Within r²SCAN, FeCo$_4$Al$_3$ [No. 123] is found to have a volume of 11.4 Å³ per atom.
Within r²SCAN, KNbTeO$_6$ [No. 163] is found to have a volume of 15.9 Å³ per atom.
Sr11SnV24O72 [Pm] was studied in r²SCAN, where its volume equals 12.5 Å³ per atom.
CdTiO3 [Pna21] was studied in r²SCAN+rVV10, where its volume equals 10.9 Å³ per atom. Measurements on CdTiO3 (Pna21) find a volume of 11.03 Å³/atom (diffraction).